Simulation summary

We ran PBEsol on rhodochrosite (MnCO3) [R-3c] (remark: not the ground state) and found that its highest spin moment of any atom is 4.174 μB. Experiment gives it an ordered moment of 5 μB (calcite, for Mn).

We ran HSE06 on H2NiO2 [P-3m1] (started as P-3m1) and found that its highest spin moment of any atom is 1.728 μB. Experimentally, it has an ordered moment of 2 μB (beta, brucite type, powder, for Ni, neutron diffraction).

We ran HSE06 on LuFe2O4 [C2/m] ((001) biaxial strain, ε = +2%) and found that its highest spin moment of any atom is 3.912 μB.

When Cs3MnF5 [P4/mbm] is calculated with r2SCAN, the highest spin moment of any atom is 4.520 μB.

When MnZnSe2 [Cm] is calculated with mBJ, the highest spin moment of any atom is 4.278 μB.

We ran r2SCAN on RbK2FeO3 [C2/m] and found that its highest spin moment of any atom is 3.880 μB.

When ordered MnSe0.75Te0.25 [Pmm2] ([100] axis strained uniaxially by -1.2%) is calculated with LDA, the highest spin moment of any atom is 3.874 μB.

We ran PBE+U on α-BiFeO3 (+1.5% equibiaxial strain in (0001), other strain components zero) and found that its highest spin moment of any atom is 4.136 μB. Experiment gives unstrained BiFeO3 (rhombohedrally distorted perovskite, R3c) an ordered moment of 4.11 μB (single crystal, for Fe).

We ran LDA on CdI2-type MnI2 (remark: not the ground state) and found that its highest spin moment of any atom is 4.380 μB. Experiment gives MnI2 (P-3m1) an ordered moment of 4.6 μB (CdI2 type, for Mn, helimagnetic phase).

We ran PBEsol on FeSbO4 [F222] and found that its highest spin moment of any atom is 3.701 μB.

When Ca2Ti2MnO8 [C2/m] ((001) biaxial strain, ε = +2%) is calculated with optB86b-vdW, the highest spin moment of any atom is 2.675 μB.

When NaMn2PbF9 [C2/c] is calculated with PBE+U, the highest spin moment of any atom is 3.880 μB.

When AuCrO2 [R-3m] is calculated with rSCAN (remark: not the ground state), the highest spin moment of any atom is 2.895 μB.

When Ca3V2O7 [Cmc2_1] is calculated with PBE+U, the highest spin moment of any atom is 0.970 μB.

We ran PBE on FeCoF4 [Cmmm] ([010] axis strained uniaxially by -0.8%) and found that its highest spin moment of any atom is 3.627 μB.

We ran PBE+U on In2Al2V2O9 [Pbam] and found that its highest spin moment of any atom is 1.040 μB.